DFT results

1. hexagonal CdIn2GeO6 (#187), cell parameters taken from ZnIn2GeO6: LDA average nearest-neighbor distance ⟨d_NN⟩ 1.936 Å, average Cd-site bond length (5 nearest neighbors) 2.078 Å
2. Co2PtPd (Pmmm), +0.75% biaxial strain in the (001) plane: LDA computed E_g 0.0 eV
3. trigonal W2S3Se (#164), -1.2% biaxial strain parallel to (0001): SevenNet-0+D3(BJ) (machine-learned potential) strain energy E_s 4.496 meV atom⁻¹, average in-plane stress (tensile positive) -3.375 GPa
4. rhombohedral GaB4As5 (#160): rSCAN DOS within ~0.2 eV of E_F 0.042 states/eV per atom
5. Ta3AlC2 MAX phase: r²SCAN DOS within ~0.4 eV of E_F 0.181 states/eV per atom
6. rock salt NaCl, under uniaxial strain of +2% in the [001] direction: GGA-PBEsol ρ 2.188 g cm⁻³, average nearest-neighbor distance ⟨d_NN⟩ 2.788 Å, smallest first-neighbour distance of chlorine 2.788 Å, longest Cl bond length in the first coordination shell 2.853 Å, average Poisson strain -0.323 % [lab value: unstrained NaCl (Fm-3m): density 2.165 g/cm³ (printed as relative density)]
7. corundum-type gallia: GGA-PBEsol computed lowest direct band-gap energy E_dir 2.926 eV [lab value: smallest direct gap 5.32 eV (corundum)]
8. monoclinic Ge9C (#8), +1.5% biaxial strain parallel to (010): GGA-PBEsol average volume per atom 21 Å3/atom
9. 2H-tungsten diselenide (#194), +0.5% biaxial strain parallel to (0001): SevenNet-l3i5+D3(BJ) (machine-learned potential) average volume per atom 20 Å3/atom [lab value: unstrained WSe2 (P63/mmc): volume 20.15 Å³/atom (diffraction)]
10. orthorhombic LN (LiNbO3) (#62): SevenNet-l3i5 (machine-learned potential) energy relative to the Pm-3m phase -127.5 meV atom⁻¹
11. orthorhombic FeGeSi (#46), alternating spin-up and spin-down (001) planes: GGA-PBEsol DOS within ~0.4 eV of E_F 0.444 states/eV per atom, maximum local spin moment 1.195 Bohr magnetons, E − E_FM (reference started ferromagnetic) -16.55 meV per Fe atom
12. trigonal Sc2AlN3 (#164): HSE03 computed E_g 1.1 eV
13. tetragonal potassium hexabromostannate: MACE-MPA-0 (machine-learned potential) average volume per atom 36 Å3/atom
14. σ-Ta2Al: GGA-PBEsol (remark: doubtful: it includes the strain energy of another functional's geometry) formation energy -0.2 eV per atom [lab value: formation enthalpy -34.2 kJ/mol (298 K, Knudsen effusion mass spectrometry)]
15. rhombohedral Y4Se3 (#166): PET-OMat-S (machine-learned potential) C44 45.44 GPa, Poisson's ratio (Voigt–Reuss–Hill average) 0.292, longitudinal wave velocity of the polycrystalline aggregate 4.447 km s⁻¹, transverse sound velocity v_t of the polycrystalline aggregate 2.412 km s⁻¹, Θ_D (elastic) 270.9 K
16. cubic potassium antimonide (K3Sb) (#225), 2 GPa: B3LYP computed lowest direct band-gap energy E_dir 2.908 eV [lab value: K3Sb (hexagonal, Na3As type, P63/mmc): band gap 1.1 eV (n-type)]